[LDA] TiTa₃Mo₄ (space group Cmm2), +0.5% biaxial strain in the (010) plane: electronic density of states near the Fermi level (within about 0.2 eV) = 0.939 states/eV per atom
[GGA-PBEsol] HfAl (space group P-6m2): formation energy per atom = -0.20 eV per atom; vs measured: HfAl (Cmcm): formation enthalpy = -79.79 kJ/mol (direct synthesis calorimetry)
[r²SCAN] HfW₂N₃ (space group P3̄m1), on the lattice of HfNb2N3: electronic density of states near the Fermi level (within about 0.2 eV) = 0.390 states/eV per atom
[revTPSS] ScTaO₄ (space group Cmc2₁) (remark: doubtful: it includes the strain energy of another functional's geometry): formation energy per atom = -3.03 eV per atom
[LDA] Sc₂IrCoO₆ (space group P4mm): magnetic moment = 0.03 μ_B/atom
[rev-vdW-DF2] PbGeO2, sheet: EA = 2.48 eV
[r²SCAN] NaHTeO₄ (space group P2₁/c): mass per unit volume = 3.812 g cm⁻³, avg. NN distance r_NN = 1.624 Å, a-axis length = 5.513 Å, unit-cell parameter b = 8.079 Å, c-axis lattice parameter = 8.886 Å, lattice parameter β (conventional cell) = 108.3 deg
[WC] Zn₃S₂Te (space group I4̄m2): G_VRH = 25.07 GPa, E_VRH = 66.68 GPa, C11 = 109.2 GPa, C12 = 34.65 GPa, C13 = 54.21 GPa
[AM05] InS, nanosheet, -2.4% uniaxial strain along a shortest lattice vector: IP = 6.36 eV
[GFN1-xTB (tight binding)] Mo₃S₄Se₂, nanosheet: CBM effective mass = 0.56 m_e
[PET-MAD-S 1.6 (machine-learned potential)] KAgF2 (space group P-3m1): mean atomic volume = 16.6 Å³/atom
[GGA-PBEsol] orthorhombic LaTaO₄, +2.4% biaxial strain in the (001) plane: strain energy per atom = 10.57 meV per atom, avg. in-plane stress (+ = tension) = 5.476 GPa
[GGA-PBEsol] gamma-Si₃N₄ (space group Fd3̄m): formation energy per atom = -1.10 eV per atom; vs measured: formation enthalpy = -776 kJ/mol (powder, oxide melt drop solution calorimetry)
[SevenNet-0 (machine-learned potential)] Ga2O3 (space group R-3), -1.2% uniaxial strain along [0001]: mean atomic volume = 10.5 Å³/atom; vs measured: unstrained Ga2O3 (C2/m): volume = 10.44 Å³/atom (273 K, diffraction)
[GGA-PBE] LuNi₂Ga₂C (space group I4/mmm): formation energy per atom = -0.20 eV per atom
[PBE+U] LuGdNi₈B₂ (space group P6/mmm): a-axis length = 4.953 Å, c-axis lattice parameter = 6.946 Å
[GGA-PBEsol] Ir₂Pd₄Ge₂Si (space group Pm): electronic density of states near the Fermi level (within about 0.2 eV) = 0.416 states/eV per atom
[LDA] PdNiSi₂ (space group Pmc2₁): electronic density of states near the Fermi level (within about 0.2 eV) = 0.260 states/eV per atom
[r²SCAN] HfZr₃O₈ (space group P4̄m2), +1.6% biaxial strain in the (001) plane, other dimensions held: strain energy per atom = 10.14 meV per atom, avg. in-plane stress (+ = tension) = 9.213 GPa
[r²SCAN] Cd2HgS2Se (space group P3m1): G_VRH = 15.59 GPa, E_VRH = 42.85 GPa, C11 = 83.30 GPa, C12 = 45.90 GPa, C13 = 41.20 GPa
[GGA-PBE] AgLaO₂ (space group R3̄m), on the lattice of KLaO2: CBM effective mass = 0.37 m_e
[GW (G0W0@PBE)] ZnTe (space group F-43m), +1.6% biaxial strain in the (001) plane: computed minimum direct band gap = 2.099 eV; vs measured: unstrained ZnTe (F-43m): band gap = 2.3 eV (bulk)
[PBE+D3] ZnCd₃S₄ (space group P4̄3m): orientationally averaged effective hole mass (harmonic average) = 0.328 m_e
[GGA-PBEsol] Ba₂TiSnO₆ (space group P4/mmm), +2% biaxial strain in the (100) plane: strain energy per atom = 10.77 meV per atom, avg. in-plane stress (+ = tension) = 6.258 GPa
[GGA-PBEsol] rock-salt LaS (space group Fm3̄m): electronic density of states near the Fermi level (within about 0.2 eV) = 0.586 states/eV per atom, average band velocity magnitude at E_F = 6.800 10⁵ m/s
[GGA-PBEsol] B₂Te₅ (space group I4/m) (remark: doubtful): static dielectric constant ε_0 = 24.8
[GGA-PBE] Y4Sb2S3 (space group P-43m) (remark: doubtful: the gap is so narrow that the bands may be crossed or inverted): computed energy gap = 0.05 eV
[LDA] PdMn (space group P4/mmm) (remark: doubtful: the run may have ended in a false, metastable or unconverged electronic or spin state): formation energy per atom = 0.01 eV per atom
[PET-OMAD-S (machine-learned potential)] Ag (space group Fm-3m): mean atomic volume = 16.6 Å³/atom; vs measured: volume = 17.06 Å³/atom (diffraction)
[GGA-PBEsol] TiNbN₂ (space group P4/mmm), +2.4% biaxial strain in the (110) plane: mean atomic volume = 10.3 Å³/atom
[SevenNet-l3i5+D3(BJ) (machine-learned potential)] Mg4Al6O12S (space group I-43m): bulk modulus K = 98 GPa
[GGA-PBEsol] omega-phase Ti: frequency of the lowest Γ-point optical mode (negative values denote imaginary frequencies) = 139.1 cm⁻¹